Calculated properties

Within Stillinger-Weber (force field), rhombohedral Cd5S4Se [R3m, #160] is found to have a V/N of 25.4 Å³ per atom. rhombohedral InGaO3 [R3c, #161] was studied in MACE-MPA-0 (machine-learned potential), where its V/N equals 11.4 Å³ per atom. When InGaO3 (P63/mmc) is measured, the volume is 11.42 Å³/atom (diffraction). Within SevenNet-0 (machine-learned potential), tetragonal YSiGeTaO8 [I-4, #82] is found to have a V/N of 10.6 Å³ per atom. Within PET-OMat-S (machine-learned potential), α-Fe is found to have a V/N of 11.4 Å³ per atom. In the lab, it shows a volume of 11.73 Å³/atom (diffraction). Within PET-OMAD-S (machine-learned potential), rhombohedral Mg6As3Bi [R-3m, #166] is found to have a V/N of 24.9 Å³ per atom. tetragonal NaZnAs [P4/nmm, #129] was studied in PBE, where its V/N equals 20.9 Å³ per atom. Within MACE-MPA-0+D3(BJ) (machine-learned potential), α-CsCl [Pm-3m, #221] is found to have a V/N of 35.3 Å³ per atom. Experiment gives CsCl (Pm-3m) a volume of 34.84 Å³/atom (diffraction). Within r2SCAN, trigonal Cs3Bi2AsF18 [P-3, #147] is found to have a V/N of 18.0 Å³ per atom. Within PET-OMat-S (machine-learned potential), cubic CsO4Cl is found to have a V/N of 22.1 Å³ per atom. As measured, it has a volume of 21.01 Å³/atom (diffraction). Within PBEsol, monoclinic Zn2CdHg3S3Te3 [Cm, #8] is found to have a V/N of 27.5 Å³ per atom. Within MACE-MPA-0 (machine-learned potential), trigonal ZnHgSSe [P3m1, #156] is found to have a V/N of 25.3 Å³ per atom. Within PBEsol, orthorhombic SiGe [Cmc21, #36] is found to have a V/N of 21.2 Å³ per atom. Within CHGNet 0.3.0+D3(BJ) (machine-learned potential), pyrite-type CdS2 [Pa-3] is found to have a V/N of 20.6 Å³ per atom. Within PBEsol, tetragonal Ni3AuIn2 [I4mm, #107] is found to have a V/N of 15.5 Å³ per atom. Within LDA, zincblende CdSe [F-43m, #216] is found to have a V/N of 27.5 Å³ per atom. Measurements on CdSe (P63mc) find a volume of 28.05 Å³/atom (diffraction). monoclinic Hf6CN5 [C2/m, #12] was studied in r2SCAN, where its V/N equals 11.6 Å³ per atom. orthorhombic HfTiTe10 [Amm2, #38] was studied in PBE+D3(BJ), where its V/N equals 31.1 Å³ per atom. cubic TiC was studied in PBE, where its V/N equals 10.2 Å³ per atom. When TiC (Fm-3m) is measured, the volume is 10.13 Å³/atom (diffraction). antifluorite Mg2Si was studied in PBE, where its V/N equals 21.4 Å³ per atom. Experiment gives it a volume of 21.34 Å³/atom (diffraction). Within PET-OMat-S (machine-learned potential), ZnTe is found to have a V/N of 29.5 Å³ per atom. As measured, it has a volume of 28.22 Å³/atom (diffraction). Within SevenNet-l3i5 (machine-learned potential), tetragonal Ba4ZrTiSn2O12 [I4/mmm, #139] is found to have a V/N of 14.4 Å³ per atom. Within PBEsol, trigonal Sc2GaAlN4 [P3m1, #156] is found to have a V/N of 12.5 Å³ per atom. Within WC, monoclinic HfZrTi2O8 [Pm, #6] is found to have a V/N of 17.9 Å³ per atom. tetragonal GeSc2Te4 [I-4m2, #119] was studied in PBE, where its V/N equals 29.2 Å³ per atom.